Simulation summary

| Crystal | Space group | Case | Method | Remark | Result | experiment |
|---|---|---|---|---|---|---|
| Si7C | Amm2 | +3.38% shear strain between [100] and [001] | DFT-PBEsol | without LO-TO splitting | highest Γ-point phonon frequency 628 cm^-1 | - |
| CuAl2-type FeGe<sub>2</sub> | - | -1.6% strain applied along the [001] axis | DFT-r2SCAN | - | density of electronic states g(E) within roughly 0.2 eV on either side of the Fermi level 0.390 states/eV per atom; spin polarization P close to the Fermi level -6.99 %; highest spin moment of any atom 1.962 Bohr magnetons; energy relative to the unstrained structure 2.906 meV per atom; axial stress under uniaxial loading (tensile positive) -4.263 GPa | unstrained FeGe2 (I4/mcm): ordered moment = 1.2 μB (for Fe) |
| monoclinic Rb<sub>2</sub>H<sub>2</sub>SSe | Pm, #6 | - | DFT-PBEsol | - | static ε<sub>r</sub> 7 | - |
| trigonal Sc<sub>2</sub>YS<sub>3</sub> | P-3m1, #164 | - | r²SCAN+SOC | - | formation enthalpy -2.2 eV per atom | - |
| monoclinic LiO<sub>2</sub>Cl | C2/c, #15 | - | DFT-PBEsol | - | average electron effective mass 0.89 m0 | - |
| cubic Al<sub>2</sub>NiPt | Fm-3m, #225 | - | DFT-r2SCAN | - | density of electronic states g(E) within roughly 0.2 eV on either side of the Fermi level 0.376 states/eV per atom; average Fermi velocity 8.217 10⁵ m/s; orientationally averaged unscreened plasma frequency 7.392 eV; direction-averaged ρλ 7.966 10⁻¹⁶ Ω m² | - |
| orthorhombic RuTi<sub>5</sub> | Cmmm, #65 | - | HISS | - | density of electronic states g(E) within roughly 0.2 eV on either side of the Fermi level 0.664 states/eV per atom | - |
| Co4Si3Ge5 | P-43m | - | DFT (LDA) | - | volume 13 Å³/atom | - |
| orthorhombic NbTa<sub>2</sub>Si<sub>6</sub> | C222, #21 | - | PBEsol+DMFT | - | max. long-lived d moment (PM state) 0.067 Bohr magnetons; max. instantaneous d moment 1.708 Bohr magnetons; quasi-particle mass in units of the bare band mass 1.020 | - |
| monoclinic Hg<sub>4</sub>S<sub>2</sub>SeTe | Cm, #8 | - | DFT-PBEsol | doubtful | volume 28 Å³/atom | - |
| trigonal SnSi<sub>3</sub> | P-3m1, #164 | - | DFT-r2SCAN | - | softest optical mode frequency at q = 0 (negative if unstable) 50.82 cm^-1; directionally averaged lattice thermal conductivity κ<sub>L</sub> at 300 K 52.68 W/mK; phonon thermal conductivity κ<sub>ph</sub> in the plane normal to c at 300 K 61.55 W/mK; c-axis phonon thermal conductivity κ<sub>ph</sub> at T = 300 K 34.95 W/mK; average κ<sub>L</sub> at 300 K (isotopically pure) 59.58 W/mK | - |
| monoclinic ZrHfSr<sub>2</sub>O<sub>6</sub> | Pm, #6 | - | DFT-PBEsol | without LO-TO splitting | highest Γ-point phonon frequency 761 cm^-1 | - |
| HfAu5Al | P4/mmm | - | DFT-r2SCAN | - | formation enthalpy -0.3 eV per atom | - |
| tetragonal Zn<sub>3</sub>S<sub>2</sub>Se | P-4m2, #115 | - | RS-DDH | - | calculated energy band gap 3.0 eV | - |
| tetragonal Ti<sub>4</sub>Ag | I4/mmm, #139 | cell parameters taken from AgAl<sub>4</sub> | vdW-DF-cx | - | density of electronic states g(E) within roughly 0.2 eV on either side of the Fermi level 1.250 states/eV per atom | - |
| spinel Al<sub>2</sub>MgSe<sub>4</sub> | - | - | AM05 | - | VRH shear modulus G 27.98 GPa; VRH-averaged elastic modulus E 73.54 GPa; single-crystal elastic constant C11 84.81 GPa; single-crystal elastic constant C12 56.57 GPa; single-crystal elastic constant C44 44.11 GPa | - |